Simulation summary

DFT-r2SCAN predicts that spinel Ni3S4 (at 4 GPa) has a mean atomic volume of 14.3 Å3/atom. When Ni3S4 (Fd-3m) at ambient pressure is measured, the volume is 16.05 Å³/atom (diffraction).
DFT-r2SCAN predicts that TaVNi12In2 (space group I4/mmm) has a mean atomic volume of 12.0 Å3/atom.
DFT-r2SCAN predicts that Cs3RbNa2BiAs (space group P3m1) has a mean atomic volume of 43.2 Å3/atom.
DFT (LDA) predicts that Co4RhNi (space group P-6m2) has a mean atomic volume of 10.7 Å3/atom.
r²SCAN+D3(BJ) gives C10H16N2O2 (space group P-1) (at 1.5 GPa) a mean atomic volume of 7.3 Å3/atom. Experiment gives C10H16N2O2 (P-1) at ambient pressure a volume of 8.25 Å³/atom (150 K, diffraction).
MACE-MPA-0 (machine-learned potential) predicts that Sn2CdS3 (space group I4/mmm) (I4/mmm order) has a mean atomic volume of 24.4 Å3/atom.
PET-OMat-S (machine-learned potential) predicts that CdZn6Se7 (space group R3m) (+1.5% biaxial strain in the (0001) plane) has a mean atomic volume of 25.0 Å3/atom.
MACE-MPA-0 (machine-learned potential) gives Ta6Nb6PdPt3 (space group R3) a mean atomic volume of 17.3 Å3/atom.
DFT-r2SCAN gives In3Ga2AsSb4 (space group Imm2) a mean atomic volume of 31.3 Å3/atom.
WC gives Fe3AlSn2 (space group P6/mmm) a mean atomic volume of 16.4 Å3/atom.
DFT-r2SCAN predicts that Fe9Al2Pt (space group P-3m1) has a mean atomic volume of 12.6 Å3/atom.
DFT-r2SCAN gives InAl3N3Sb (space group Cm) a mean atomic volume of 16.0 Å3/atom.
PET-OMat-S (machine-learned potential) gives Rh3Cu2Ag2 (space group I4/mmm) a mean atomic volume of 14.5 Å3/atom.
DFT-HSE06 gives Cs2Pb2AsP (space group R3m) a mean atomic volume of 37.0 Å3/atom.
DFT-HSE06 gives CuGaSi2O6 (space group R3) (-1% biaxial strain in the (0001) plane) a mean atomic volume of 8.8 Å3/atom.
vdW-DF predicts that SrHgAs (space group P-6m2) has a mean atomic volume of 29.4 Å3/atom.
DFT (LDA) predicts that Po3Bi2 (space group R-3m) has a mean atomic volume of 35.2 Å3/atom.
rVV10 predicts that WMo2S2Se2Te2 (space group P3m1) has a mean atomic volume of 22.5 Å3/atom.
DFT-HSE06 gives MoIr3 (space group P63/mmc) (+1.5% uniaxial strain along [1-100]) a mean atomic volume of 14.3 Å3/atom. When unstrained MoIr3 (P63/mmc) is measured, the volume is 14.29 Å³/atom (diffraction).
r²SCAN+D3(BJ)-ATM predicts that C4H6S2 (space group P21/c) has a mean atomic volume of 11.6 Å3/atom.
r²SCAN+rVV10 gives HgGeSe (space group P3m1) a mean atomic volume of 25.0 Å3/atom.
PET-OMAD-S (machine-learned potential) predicts that Sc3Cu2Li (space group P4/mmm) has a mean atomic volume of 17.8 Å3/atom.
SevenNet-l3i5 (machine-learned potential) predicts that Pb2SnMgTe4 (space group C2/m) has a mean atomic volume of 32.7 Å3/atom.
rSCAN predicts that InAlAs2 (space group P3m1) has a mean atomic volume of 25.5 Å3/atom.